First-principles data

## beta-digallium triselenide(010) surface (No. 9), 11.7 Å film
HSE06@PBE results
theoretical smallest direct gap: 2.258 eV
lab value: bulk Ga2Se3 (β, Cc): band gap = 1.98 eV (300 K, electrical)

## MgZn3O4 (R3m), (11-20) surface, 8.1 Å film
HSEsol results
theoretical smallest direct gap: 3.165 eV
lab value: Mg0.25Zn0.75O (alloy, wurtzite, P63mc): band gap = 3.8 eV (film, 300 K, optical absorption)

## cubic lithium iodide(110) surface, 4.3 Å film
DFT-r2SCAN results
theoretical smallest direct gap: 4.556 eV
lab value: bulk LiI (Fm-3m): band gap = 5.9 eV

## trigonal Al3 As1 P2(11-20) surface (No. 156), 7.8 Å film
HSE06@PBE results
theoretical smallest direct gap: 2.159 eV